Computed values

When Ac2MgHfTe6 (space group P21/c) is calculated with r2SCAN+rVV10, the shear modulus μ is 29 GPa and the tensile modulus is 75 GPa.

We ran r2SCAN+rVV10 on CsK$_{4}$NaIn$_{2}$NHS$_{5}$ (space group P1, #1) and found that its formation enthalpy is -1.04 eV/atom.

We ran r2SCAN on Mg2VB5 (space group R-3m) and found that its maximum on-site magnetic moment is 0.83 Bohr magnetons, its net magnetization is 0.00 T, its unsigned degree of spin polarisation at E$_{F}$ is 0.00 % and its ferromagnetic stabilization energy relative to the lowest competing magnetic order is -57 meV per magnetic atom.

We ran r2SCAN on pure-silica chabazite (SiO$_{2}$) and found that its average volume per atom is 22.0 Å³/atom. In experiments on SiO2 (P3121), the volume is 12.58 Å³/atom (diffraction).

When a neutral vacant N site (Vac$_{N}$) in SrLaWReN$_{6}$ (space group R3, #146) (N-rich limit) is calculated with r2SCAN, the formation enthalpy is 0.35 eV.

When a Pd$_{2}$TaGa(1 1 0) slab (space group Fm$\bar{3}$m, #225) is calculated with r2SCAN, the γ$_{surf}$ is 1.71 J m-2.

We ran r2SCAN on YUO4 (space group I41/amd) and found that its average volume per atom is 12.6 Å³/atom.

We ran r2SCAN on a Tb$_{2}$PbO(0 0 1) slab (space group P4/nmm, #129) and found that its r2SCAN E$_{ads}$(NH$_{3}$, molecular) is -0.96 eV.

We ran r2SCAN on CaRhO$_{3}$ (space group Pbam, #55) and found that its formation enthalpy is -1.81 eV/atom.

We ran HSE06 on Ba$_{2}$CaSnTe$_{4}$ (space group P2/m, #10) and found that its average volume per atom is 38.0 Å³/atom.

When Ca$_{2}$LaCd$_{2}$Ge$_{2}$O$_{8}$(AsO$_{4}$) (space group Ibca, #73) is calculated with r2SCAN, the formation enthalpy is -2.30 eV/atom.

We ran r2SCAN on Pr$_{5}$Si$_{4}$ (space group P6/mmm, #191) and found that its formation enthalpy is -0.72 eV/atom.

When the (201) surface of Y2ZnTe4 (space group Pnma) is calculated with r2SCAN, the γ$_{surf}$ is 0.47 J m-2.

We ran r2SCAN+rVV10 on LaPtCd2 (space group Cmcm) and found that its net spin moment is 0.00 μ_B/atom.

We ran HSE06 on Mg$_{2}$AlGe$_{2}$P$_{5}$ (space group C222$_{1}$, #20) and found that its calculated smallest direct gap is 2.27 eV and its calculated electronic band gap E$_{g}$ with SOC included is 2.10 eV.

We ran r2SCANh on Li$_{3}$Pr$_{4}$InMo$_{8}$O$_{32}$ (space group C2, #5) (remark: 4f levels left out) and found that its calculated electronic band gap E$_{g}$ with SOC included is 1.54 eV.